baddeleyite-type ScOF
functional: r2SCAN+rVV10
formation energy per atom: -4.13 eV per atom

IrAsTe (P2₁3)
functional: r2SCAN meta-GGA
computed band gap Eg: 1.08 eV

VNi₄Zn₃ (P4/mmm)
functional: r2SCAN meta-GGA
net spin moment: 0.00 Bohr magnetons per atom

Sr₃Al₂As₄ (C2/c)
functional: r2SCAN+rVV10
net spin moment: 0.00 Bohr magnetons per atom

LaCrSb3 (Pbcm)
functional: r2SCAN+rVV10
computed band gap Eg: 0.00 eV
measured: band gap 0 eV (metallic, no gap)

La3AlO (Pm-3m)
functional: r2SCAN+rVV10
formation energy per atom: -1.49 eV per atom

PaMnSi₂ (Pnma)
functional: r2SCAN+rVV10
G-modulus: 83 GPa
modulus of elasticity in tension: 206 GPa

fergusonite DyNbO₄
functional: HSE06 hybrid DFT
remark: 4f levels left out
computed smallest direct band-gap energy Eg,dir: 5.38 eV
measured: band gap 4.93 eV (monoclinic fergusonite, powder, UV-vis diffuse reflectance)